DFT results

Compound  Space group  System  measured  Method  Remark  Result
ordered Sr0.5Ca0.5TiN2  #99  -  -  r²SCAN  -  computed minimum direct energy gap 1.174 eV
Rh2Ni3  #139  -  -  PET-OMat-S (machine-learned potential)  -  formation enthalpy 0.05 eV/atom
K2PdS2  #36  -  -  r²SCAN  without LO-TO splitting  highest Γ-point phonon frequency 324 cm-1
ordered TaNbGe0.5Si0.5  #99  -  -  PBEsol  -  formation enthalpy -0.40 eV/atom
fluorite-type NiSi2  -  biaxial ε∥ = -0.75%, (110) plane  -  HISS  -  lowest ω_opt(Γ) (< 0 if imaginary) 323.4 cm-1
Rh2ZnIn  #123  biaxial ε∥ = +1%, (110) plane  -  PET-OMat-S (machine-learned potential)  -  lowest ω_opt(Γ) (< 0 if imaginary) 113.1 cm-1
CoWN2  #186  -  -  PET-OMat-S (machine-learned potential)  not the ground state  formation enthalpy -0.18 eV/atom
Sn2Ge5Si  P3m1  +3% uniaxial strain along [0001], other dimensions held  -  HSE06  -  computed bandgap energy 0.00 eV
Ga2AlN3  P31m  -  Ga2AlN3 (alloy, P63mc): band gap = 4.09 eV (film, photoluminescence peak)  HSE06  -  computed bandgap energy 3.93 eV
CdMgSSe  Pmn21  -  -  RS-DDH  -  computed bandgap energy 3.27 eV
Rh2ZnAl  #225  -  -  HISS  -  lowest ω_opt(Γ) (< 0 if imaginary) 220.2 cm-1
ordered Hg0.2Zn0.8Te  #160  uniaxial [1-100] strain of +1.5%  -  MACE-MPA-0 (machine-learned potential)  -  lowest ω_opt(Γ) (< 0 if imaginary) 22.78 cm-1
ordered BaLaAs0.5P0.5  #74  -  -  HSE06  -  formation enthalpy -0.95 eV/atom
TiSiO4  #13  -  -  PBEsol  without LO-TO splitting  highest Γ-point phonon frequency 841 cm-1
PbH2CdO2Cl2  #156  -  -  MACE-MPA-0 (machine-learned potential)  without LO-TO splitting  highest Γ-point phonon frequency 3618 cm-1
PdNiF6  R-3  +0.75% shear strain between [0001] and [11-20]  -  r²SCAN  without LO-TO splitting  highest Γ-point phonon frequency 572 cm-1